Computed values

Formula  Symmetry  Case  Functional  Remark  Result  expt.
Sn2Ga4FeSc2  I4/mmm, #139  -  r²SCAN  -  volume 19 Å³ per atom  -
ordered Mg0.4Hg0.4Zn0.2S  R3m, #160  -  GGA-PBEsol  -  volume 23 Å³ per atom  -
Ti2WS6  P-31m, #162  -  SCAN  -  net magnetic moment 0.2 μB per atom  -
C4H4GaI3N2  P-1  -0.8% biaxial strain in the (001) plane  LDA  doubtful  mean electron effective mass 5.61 electron masses  -
Al4CuCoRh2  R-3m, #166  -  r²SCAN  -  density of states within about 0.2 eV of the Fermi level 0.485 states/eV per atom  -
Zr2Ba3O7  I4/mmm, #139  -  r²SCAN  -  volume 16 Å³ per atom  -
ZnRh5Co4  P4/mmm, #123  -  LDA  doubtful: it includes the strain energy of another functional's geometry  formation energy 0.1 eV per atom  -
C8H8BrNSe2  P21  -  rVV10  -  mean electron effective mass 2.11 electron masses  -
BiMg5Ga2  I4/mmm, #139  -0.8% biaxial strain in the (001) plane  v2-sregTM  -  density of states within about 0.2 eV of the Fermi level 0.407 states/eV per atom  -
CrRbS2O8  P-3, #147  -  r2SCAN+SOC  -  largest spin moment on one atom 2.832 μB; largest orbital moment on one atom, in size 0.028 μB  -
A15 AuZr3  -  -  PET-OMat-S (machine-learned potential)  -  volume 21 Å³ per atom  volume 20.64 Å³/atom (diffraction)
SnCoBr6  R-3, #148  -  vdW-DF-cx  -  net magnetic moment 0.4 μB per atom  -